r2SCAN+rVV10 gives Ag2Sn3Se4 (space group C2/m) a mean electron effective mass of 0.23 electron masses. HSE06 gives monoclinic Ni3Se4O10Cl2 (space group C2/m) a theoretical least direct gap of 4.75 eV. r2SCAN+rVV10 shifted to the HSE06 gap gives rhombohedral PbBi6S10 (space group R-3m) a refractive index at 589 nm (across c) of 4.59 and a refractive index at 589 nm (along c) of 4.47. r2SCAN+rVV10 gives monoclinic Ba2Zn2Sb3 (space group C2/m) a plasma frequency of 0.28 eV, a rms Fermi velocity of 2.22 ×10⁵ m/s, a lowest plasma frequency of 0.15 eV, a highest plasma frequency of 0.40 eV and a resistivity times mean free path along best axis of 797 ×10⁻¹⁶ Ω m². When CrO2 (P42/mnm) is measured, the bulk modulus is 235 GPa (powder, high-pressure X-ray diffraction). r2SCAN+U gives rutile-type chromium(IV) oxide a bulk modulus of 244 GPa. r2SCAN+rVV10 gives rhombohedral TlAmTe2 (space group R-3m) an electrons per atom (filled shells, Te 5s) of 1.6, a band centre from the Fermi level (filled shells, Te 5s) of -10.44 eV, an electrons per atom (filled shells, Te 5p) of 4.3 and a band centre from the Fermi level (filled shells, Te 5p) of -1.93 eV. r2SCAN gives orthorhombic Mn6Co5Ge (space group Cmmm) a plasma frequency of 3.12 eV, a rms Fermi velocity of 2.87 ×10⁵ m/s, a resistivity times mean free path of 17.5 ×10⁻¹⁶ Ω m², a lowest plasma frequency of 3.03 eV, a highest plasma frequency of 3.18 eV and a resistivity times mean free path along best axis of 16.1 ×10⁻¹⁶ Ω m². r2SCAN predicts that SrRh6Sb3As (space group P-6m2) has an interband ε2 (0.5 eV) of 31, an interband ε2 (0.75 eV) of 32, an interband ε2 (1 eV) of 22, an interband ε2 (1.25 eV) of 22, an interband ε2 (1.5 eV) of 22 and an interband ε2 (2 eV) of 22. r2SCAN predicts that tetragonal TaVMo (space group P4/nmm) has a unscreened plasma energy of free electrons of 6.22 eV, a least unscreened plasma energy over polarisations of 4.68 eV, a lowest plasmon of 14.75 eV, a plasmonic quality −ε1/ε2 at 633 nm of 0.03, a sunlight absorbed by an opaque piece of 35 % and a daylight through a 10 nm film of 17 %. r2SCAN+rVV10 gives monoclinic C6H4BO2Cl (space group C2/c) a formation energy of -0.5 eV per atom. r2SCAN+rVV10 gives K2TiTeSe2 (space group Cmcm) an electrons per atom (filled shells, Te 5p) of 4.8, a band centre from the valence band top (filled shells, Te 5p) of -1.45 eV, an electrons per atom (filled shells, Se 4p) of 4.8 and a band centre from the valence band top (filled shells, Se 4p) of -2.44 eV. r2SCAN predicts that tetragonal Ba2Mg (space group P4/mmm) has an electrons per atom (filled shells, Ba 5p) of 6.0 and a band centre from the Fermi level (filled shells, Ba 5p) of -14.54 eV. r2SCAN gives monoclinic Y5Ru (space group C2/m) a log moment slope with log volume of 0.50 and a hydrostatic bulk modulus of 47.2 GPa. r2SCAN+rVV10 gives triclinic C9H14N3O10S3Sm (space group P-1) an electrons per atom (filled shells, N 2p) of 3.6, a band centre from the valence band top (filled shells, N 2p) of -3.55 eV, an electrons per atom (filled shells, H 1s) of 0.5, a band centre from the valence band top (filled shells, H 1s) of -6.03 eV, an electrons per atom (filled shells, Sm 5d) of 1.1 and a band centre from the valence band top (filled shells, Sm 5d) of -4.13 eV. r2SCAN gives perovskite calcium zirconium sulfide a field gradient Vzz (Ca) of -1.89 ×10²¹ V/m², a field gradient's asymmetry (Ca) of 0.65, a quadrupole coupling size (Ca) of 1.86 MHz, a highest NQR line (Ca) of 0.381 MHz, a field gradient Vzz (Zr) of 1.88 ×10²¹ V/m² and a field gradient's asymmetry (Zr) of 0.77. r2SCAN predicts that Ti12Al3Si (space group Pmmm) has a mean Bader charge (Ti) of 0.55 e, a mean Bader charge (Al) of -1.51 e and a mean Bader charge (Si) of -2.00 e. r2SCAN gives NZP-type rubidium zirconium phosphate a gap slope with pressure of 49.3 meV/GPa, a theoretical gap slope with log volume of -6.00 eV, a theoretical least direct gap slope with log volume of -5.98 eV and a hydrostatic bulk modulus of 122 GPa. r2SCAN+rVV10 predicts that tetragonal Ca4PtBiO (space group I4mm) has a mean Bader basin volume (Ca) of 14.3 Å³, a mean Bader basin volume (Pt) of 43.5 Å³, a mean Bader basin volume (Bi) of 52.6 Å³ and a mean Bader basin volume (O) of 15.9 Å³. r2SCAN gives monoclinic MnCu2Zn6 (space group C2/m) a formation energy of -0.1 eV per atom. r2SCAN predicts that BaPtSi3 (space group I4mm) has an interband ε2 (0.5 eV) of 57, an interband ε2 (0.75 eV) of 38, an interband ε2 (1 eV) of 33, an interband ε2 (1.25 eV) of 28, an interband ε2 (1.5 eV) of 19 and an interband ε2 (2 eV) of 11. r2SCAN predicts that Co4SnSb12 (space group Im-3) has a field gradient's asymmetry (Sb) of 0.69, a quadrupole coupling size (Sb) of 235 MHz and a highest NQR line (Sb) of 65.5 MHz. r2SCAN+rVV10 gives monoclinic RbK2TlBr4 (space group P2/m) an energy above hull of 11 meV/atom, a cohesive energy of 3.08 eV/atom, a density of 3.92 g/cm³ and a formation energy with spin-orbit coupling of -1.690 eV/atom. HSE06 predicts that triclinic C13H10BrClN2PdS (space group P-1) has a theoretical band gap of 2.3 eV. HSE06 gives triclinic C13H20BrNO4 (space group P-1) a theoretical least direct gap of 4.87 eV and a theoretical band gap with spin-orbit coupling of 4.81 eV.